When a sheet of InGaSe2 (space group P-3m1) (1 layer) is calculated with HSE06@PBE, the calculated bandgap is 2.4 eV.
When the (110) facet of tungsten monophosphide (space group I41md, No. 109) (5.7 Å film) is calculated with WC, the calculated bandgap is 0.0 eV. In the lab, bulk WP (Pnma) shows a band gap of 0 eV (a metal, no gap).
We ran rev-vdW-DF2 on a 2D slab of ordered Hf0.5Zr0.5Se2 (space group C2/m, No. 12) (1 layer) and found that its electron affinity χ is 5.3 eV.
When CrCS (space group Pmn21, No. 31) is calculated with PBEsol, the cell parameter a is 2.889 Å, the lattice parameter b is 5.221 Å, the lattice constant c is 4.272 Å, the mass density is 4.950 g/cm3, the average nearest-neighbor distance ⟨dNN⟩ is 1.799 Å and the closest atom–atom distance is 1.716 Å.
We ran vdW-DF-cx on the (11-20) surface of CdHgZn2S4 (space group P3m1) (4.0 Å film) and found that its electron affinity χ is 3.4 eV.
We ran r2SCAN+D3(BJ) on substitutional aluminum on the tin site (Al_{Sn}) (site 4 of 4) in ordered SnS1.75Te0.25 (space group P3m1, No. 156) (6.25% Al) and found that its DOS within ~0.4 eV of EF is 0.199 states/eV per atom.
We ran HSE06@PBE on the (0001) surface of InGaO3 (space group R-3) (14.0 Å film) and found that its calculated minimum direct energy gap is 3.487 eV. Experiment gives bulk InGaO3 (β-Ga2O3 type, C2/m) a band gap of 3.3 eV (approximate).
We ran LDA on YSc2In3AlGaN8 (space group Cm, No. 8) and found that its ΔEf is -1.0 eV/atom.
When the (11-20) facet of wurtzite gallium monophosphide (7.7 Å film) is calculated with WC, the electron affinity χ is 3.9 eV. When GaP (zincblende, F-43m) is measured, the electron affinity is 3.65 eV (300 K).
We ran PBE0@PBE on Li4NF (space group I41/a, No. 88) and found that its calculated width of the largest electronic gap close to EF is 4.101 eV and its calculated gap between the highest occupied and lowest unoccupied levels is 4.101 eV.
When Fe6SnBi (space group P-6m2, No. 187) is calculated with PET-OMat-S (machine-learned potential), the atomic volume is 15 Å3/atom.
When a 2D slab of AlB3N4 is calculated with rSCAN, the ionisation energy is 5.9 eV.
When the (10-10) facet of zincite (zinc monoxide) (11.2 Å film) is calculated with HSEsol, the calculated bandgap is 2.4 eV. Measurements on bulk ZnO (wurtzite, P63mc) find a band gap of 3.37 eV (bulk).
When the (001) facet of ordered Ge0.4Si0.6 (space group C2/m, No. 12) (10.6 Å film, hydrogen-capped) is calculated with HSE06@PBE, the electron affinity χ is 3.3 eV.
We ran PBEsol on the (11-20) facet of lithium bismuthate (space group R-3c, No. 167) (5.4 Å film) and found that its ionisation energy is 7.0 eV.
When a (100) thin film of indium monobismuthide (about 12 Å thick, with Sb for the outermost Bi) is calculated with PBEsol (remark: doubtful), the DOS within ~0.2 eV of EF is 0.448 states/eV per atom.
When MnFePtNi (space group R3m, No. 160) is calculated with PBEsol (remark: not the ground state), the DOS within ~0.2 eV of EF is 1.044 states/eV per atom, the Fermi velocity averaged over the Fermi surface is 2.884 10⁵ m/s, the degree of spin polarisation around EF is -2.79 % and the highest spin magnetic moment among all atomic sites is 3.083 μB.
When MnFeNiPt5 (space group Immm, No. 71) is calculated with PBEsol, the mean nearest-neighbour (NN) distance of platinum for a coordination number of 12 is 2.701 Å.
We ran MACE-MPA-0+D3(BJ) (machine-learned potential) on Sc2In2AlGaN6 (space group Pm, No. 6) and found that its atomic volume is 11 Å3/atom.
We ran HSE06@PBE on a 2D slab of MoSTe (space group Cm, No. 8) (2 layers) and found that its electron affinity χ is 3.6 eV.
When the (11-20) surface of InAlPSb (space group R3m) (4.3 Å film) is calculated with PBE, the ionisation energy is 5.3 eV.
We ran r²SCAN on the (100) surface of Cd2ZnTe3 (space group Imm2) (4.5 Å film) and found that its electron affinity χ is 3.1 eV.
We ran r²SCAN on the (110) facet of CdSiBi2 (space group I-42d, No. 122) (11.5 Å film) and found that its ionisation energy is 4.4 eV.
We ran PBEsol on Sc5InN6 (space group C2/m, No. 12) and found that its cell parameter a is 16.48 Å, its lattice parameter b is 3.188 Å and its lattice constant c is 5.508 Å.
When the (100) facet of PbGeSSe (space group Pmn21, No. 31) (4.0 Å film) is calculated with revPBE, the electron affinity χ is 3.4 eV.
We ran r²SCAN on the (100) facet of CeAgSb2 (space group P4/nmm, No. 129) (4.4 Å film) and found that its calculated bandgap is 0.0 eV. Experiment gives bulk CeAgSb2 (P4/nmm) a band gap of 0 eV (a metal, no gap).
We ran PW91 on Ga2CO (space group P3m1) (remark: doubtful: it includes the strain energy of another functional's geometry) and found that its ΔEf is -0.5 eV/atom.
We ran r²SCAN on the (100) facet of ordered GaP0.4As0.6 (space group Imm2, No. 44) (3.9 Å film) and found that its ionisation energy is 5.6 eV.
We ran WC on ordered Cd0.25Zn0.75S0.75Se0.25 (space group R3m, No. 160) and found that its calculated bandgap is 1.6 eV.
We ran MACE-MPA-0 (machine-learned potential) on Si8Ge3C5 (space group I-4m2, No. 119) and found that its polycrystalline transverse sound velocity is 3.769 km/s and its ΘD (elastic) is 522.5 K.
We ran HSE06 on a (100) thin film of hafnium(IV) oxide (about 7 Å thick) and found that its ionisation energy is 6.9 eV.
We ran PBEsol+D3(BJ) on the (101) facet of rutile germanium(IV) oxide (space group P42/mnm, No. 136) (4.8 Å film) and found that its ionisation energy is 8.1 eV.